LaWN3 (lanthanum tungsten nitride) [No. 26], constrained to the YWN3 lattice; HISS; calculated band gap 2.68 eV [experiment: unstrained LaWN3 (R3c): band gap 1.2 eV (powder)]
InSbS [P21/m]; HISS; calculated band gap 1.64 eV